Relaxed structures from a DFT study of Sr on As's site in As2Se3 (P21/c)

They can include metastable forms and reference structures, such as a clean host or a free molecule. Learned potentials proposed many of the starting structures, and made any amorphous part.

A periodic cell (As23Se36Sr, charge +3), relaxed in DD-RSH-CAM:
60
Lattice="0 9.9959 0 0.1042 0 12.0943 12.9675 0 0.0064" pbc="T T T"
As 0.837 3.68 0.047
As 8.092 6.734 0.145
As 3.808 6.89 0.095
As 12.495 6.906 0.11
Se 0.09 8.965 1.136
Se 8.733 8.757 1.211
Se 4.477 8.872 1.219
Se 1.973 2.143 1.55
Se 10.516 2.051 1.538
Se 6.276 2.127 1.562
Se 6.539 5.906 1.817
Se 11.012 5.955 1.757
Se 2.254 6.056 1.782
As 10.342 7.992 2.813
As 1.66 8.147 2.785
As 5.984 7.987 2.868
As 0.35 2.954 3.134
As 9.059 3.02 3.259
As 4.954 3.107 3.326
Se 12.75 0.845 4.085
Se 4.339 0.945 4.213
Se 8.68 0.889 4.297
Se 8.986 6.882 4.499
Se 4.528 6.961 4.526
Se 0.32 7.051 4.509
Se 10.68 3.88 4.823
Se 6.532 3.754 5.002
Se 1.86 3.589 5.094
As 11.536 1.909 5.824
As 2.918 1.532 6.034
As 7.107 1.648 5.963
As 5.947 8.123 6.119
As 10.331 8.052 6.111
As 1.708 8.236 6.103
Se 0.329 3.287 6.857
Se 2.317 6.254 7.241
Se 6.498 6.111 7.271
Se 11.052 6.119 7.27
Se 4.186 2.91 7.58
Se 8.481 2.804 7.653
Se 8.63 8.872 7.687
Se 4.503 9.116 7.813
Se 0.228 9.091 7.884
Sr 10.669 0.764 8.932
As 8.109 6.848 8.89
As 12.597 6.992 8.887
As 3.881 7.074 8.897
As 6.937 1.936 9.336
As 2.792 2.069 9.391
Se 11.081 3.609 10.331
Se 6.494 4.094 10.27
Se 2.404 4.256 10.329
Se 6.83 7.947 10.616
Se 11.102 7.946 10.558
Se 2.525 8.123 10.607
Se 12.648 1.993 10.963
Se 8.444 1.123 11.065
Se 4.323 1.285 11.065
As 9.289 3.184 11.992
As 5.009 3.36 12.041

A periodic cell (As23Se36Sr, charge +1), relaxed in DD-RSH-CAM:
60
Lattice="0 9.9959 0 0.1042 0 12.0943 12.9675 0 0.0064" pbc="T T T"
As 0.889 3.696 0.07
As 3.818 6.889 0.107
As 12.498 6.867 0.122
As 8.113 6.718 0.164
Se 0.037 8.967 1.104
Se 8.781 8.76 1.183
Se 4.516 8.904 1.164
Se 6.244 2.083 1.532
Se 2.094 2.151 1.454
Se 10.445 2.006 1.611
Se 6.551 5.931 1.839
Se 11.023 5.951 1.801
Se 2.28 6.118 1.814
As 6.008 8.046 2.841
As 10.357 8.007 2.829
As 1.642 8.239 2.757
As 0.622 3.079 3.174
As 9.039 3.01 3.31
As 4.845 3.087 3.273
Se 0.076 0.934 4.049
Se 8.466 0.878 4.242
Se 4.234 0.988 4.247
Se 8.994 6.886 4.501
Se 4.564 7.05 4.524
Se 0.35 7.132 4.497
Se 10.73 3.733 4.848
Se 2.139 3.888 4.84
Se 6.409 3.787 4.964
As 11.526 1.712 5.802
As 2.639 1.829 5.916
As 6.991 1.699 5.95
As 10.379 8.011 6.123
As 5.987 8.19 6.139
As 1.713 8.276 6.146
Se 11.062 6.016 7.226
Se 6.556 6.145 7.233
Se 2.338 6.242 7.202
Se 12.834 2.686 7.454
Se 4.076 2.963 7.542
Se 8.483 2.825 7.581
Se 8.744 8.877 7.736
Se 4.512 9.094 7.838
Se 0.19 8.972 7.935
Sr 10.806 0.908 8.872
As 8.158 6.84 8.881
As 12.6 6.835 8.877
As 3.899 7.028 8.875
As 6.971 1.967 9.287
As 2.742 2.063 9.332
Se 6.547 4.103 10.265
Se 2.361 4.238 10.269
Se 11.014 3.652 10.483
Se 11.13 7.875 10.535
Se 6.867 7.914 10.613
Se 2.534 8.072 10.587
Se 8.469 1.12 11.004
Se 4.351 1.288 10.953
Se 12.551 2.031 11.17
As 5.02 3.319 12.002
As 9.219 3.138 12.088

A periodic cell (As23Se36Sr, net moment 1 μB), relaxed in DD-RSH-CAM:
60
Lattice="0 9.9959 0 0.1042 0 12.0943 12.9675 0 0.0064" pbc="T T T"
As 3.772 6.808 0.134
As 12.447 6.824 0.131
As 8.102 6.758 0.159
Se 0.075 8.896 1.137
Se 4.435 8.844 1.174
Se 8.745 8.808 1.184
Se 2.099 2.131 1.483
Se 6.215 2.082 1.495
Se 10.519 2.053 1.538
Se 2.222 6.021 1.821
Se 6.561 5.951 1.844
Se 10.948 5.973 1.821
As 1.643 8.134 2.806
As 5.972 8.051 2.843
As 10.329 8.056 2.826
As 9.098 3.021 3.236
As 0.667 3.093 3.164
As 4.82 3.06 3.249
Se 0.075 0.959 4.054
Se 8.499 0.915 4.219
Se 4.248 0.968 4.258
Se 4.572 7.033 4.548
Se 8.962 6.973 4.52
Se 0.294 7.084 4.536
Se 10.729 3.767 4.828
Se 2.2 3.882 4.833
Se 6.394 3.808 4.921
As 11.556 1.765 5.803
As 7.009 1.742 5.92
As 2.647 1.828 5.921
As 10.353 8.102 6.14
As 1.664 8.248 6.169
As 5.967 8.205 6.162
Se 10.978 6.084 7.235
Se 2.292 6.212 7.226
Se 6.615 6.176 7.239
Se 12.875 2.774 7.434
Se 8.444 2.909 7.568
Se 4.06 2.955 7.558
Se 8.743 8.972 7.77
Se 0.161 8.985 7.947
Se 4.476 9.054 7.869
Sr 10.81 1.105 8.9
As 8.185 6.914 8.905
As 12.525 6.861 8.902
As 3.865 6.972 8.888
As 2.683 1.999 9.303
As 6.962 2.015 9.285
Se 2.18 4.127 10.259
Se 6.454 4.127 10.267
Se 11.015 3.784 10.398
Se 6.83 7.947 10.62
Se 11.12 7.941 10.573
Se 2.503 8.001 10.608
Se 4.307 1.26 10.937
Se 8.474 1.212 10.997
Se 12.793 1.447 11.135
As 4.94 3.296 11.992
As 9.344 3.26 11.974
As 0.739 3.382 12.062

A periodic cell (As23Se36Sr, charge -1), relaxed in DD-RSH-CAM:
60
Lattice="0 9.9959 0 0.1042 0 12.0943 12.9675 0 0.0064" pbc="T T T"
As 3.758 6.774 0.168
As 8.103 6.775 0.172
As 12.382 6.764 0.152
Se 0.069 8.821 1.174
Se 4.389 8.828 1.192
Se 8.746 8.83 1.191
Se 10.566 2.022 1.481
Se 2.093 2.11 1.485
Se 6.222 2.079 1.461
Se 2.205 5.957 1.839
Se 6.561 5.977 1.862
Se 10.867 5.96 1.855
As 1.605 8.056 2.847
As 5.961 8.081 2.849
As 10.314 8.068 2.847
As 0.704 3.09 3.149
As 9.175 2.99 3.194
As 4.85 3.057 3.226
Se 0.107 0.972 4.093
Se 8.552 0.913 4.232
Se 4.321 0.981 4.277
Se 0.259 7.025 4.586
Se 8.932 7.04 4.564
Se 4.604 7.061 4.586
Se 10.746 3.763 4.824
Se 2.262 3.89 4.806
Se 6.474 3.838 4.853
As 11.598 1.785 5.844
As 7.062 1.8 5.915
As 2.737 1.875 5.947
As 1.631 8.21 6.199
As 10.356 8.169 6.166
As 5.978 8.252 6.2
Se 10.913 6.121 7.245
Se 6.69 6.229 7.245
Se 2.28 6.181 7.259
Se 12.925 2.885 7.409
Se 4.136 3.039 7.546
Se 8.483 2.977 7.566
Se 8.817 9.069 7.841
Se 4.455 9.042 7.902
Se 0.129 8.964 7.958
As 12.459 6.849 8.932
As 3.862 6.94 8.906
As 8.237 6.982 8.93
Sr 10.963 1.309 9.095
As 2.687 1.982 9.251
As 6.995 2.069 9.274
Se 2.143 4.075 10.245
Se 6.455 4.162 10.281
Se 10.944 4.05 10.398
Se 2.5 7.96 10.629
Se 6.835 7.974 10.639
Se 11.1 7.957 10.613
Se 0.355 1.017 10.865
Se 4.329 1.244 10.89
Se 8.507 1.289 10.994
As 0.607 3.066 11.891
As 4.915 3.272 11.968
As 9.375 3.357 11.975

A periodic cell (As23Se36Sr, net moment 1 μB), relaxed in DD-RSH-CAM:
60
Lattice="0 9.9959 0 0.1042 0 12.0943 12.9675 0 0.0064" pbc="T T T"
As 12.37 6.793 0.128
As 3.761 6.782 0.152
As 8.087 6.775 0.167
Se 4.396 8.831 1.184
Se 8.725 8.827 1.196
Se 12.96 8.868 1.166
Se 10.568 2.037 1.489
Se 2.032 2.085 1.493
Se 6.234 2.108 1.49
Se 2.176 6.006 1.818
Se 10.883 5.972 1.842
Se 6.549 5.972 1.86
As 1.62 8.117 2.805
As 5.955 8.073 2.852
As 10.292 8.066 2.851
As 9.205 2.993 3.241
As 0.616 3.063 3.165
As 4.861 3.075 3.25
Se 0.067 0.935 4.117
Se 8.569 0.906 4.243
Se 4.308 0.981 4.255
Se 0.278 7.067 4.543
Se 8.927 7.002 4.558
Se 4.577 7.058 4.578
Se 2.176 3.865 4.813
Se 10.778 3.741 4.883
Se 6.483 3.823 4.885
As 11.579 1.732 5.902
As 2.716 1.837 5.915
As 7.081 1.775 5.934
As 10.349 8.141 6.155
As 1.641 8.232 6.188
As 5.966 8.242 6.187
Se 10.914 6.102 7.248
Se 2.269 6.191 7.233
Se 6.664 6.217 7.243
Se 12.935 2.771 7.491
Se 4.142 3.026 7.502
Se 8.499 2.963 7.584
Se 8.785 9.04 7.815
Se 0.11 8.965 7.948
Se 4.45 9.047 7.892
As 12.459 6.847 8.922
As 3.857 6.945 8.886
As 8.214 6.964 8.927
Sr 10.859 1.206 9.124
As 2.785 2.007 9.252
As 6.988 2.068 9.285
Se 2.141 4.081 10.256
Se 6.446 4.174 10.274
Se 10.959 3.99 10.377
Se 2.503 7.962 10.612
Se 6.821 7.979 10.63
Se 11.066 7.95 10.589
Se 0.48 0.993 10.803
Se 4.371 1.266 10.915
Se 8.465 1.295 11.035
As 0.622 3.096 11.89
As 4.943 3.306 11.992
As 9.379 3.368 11.98
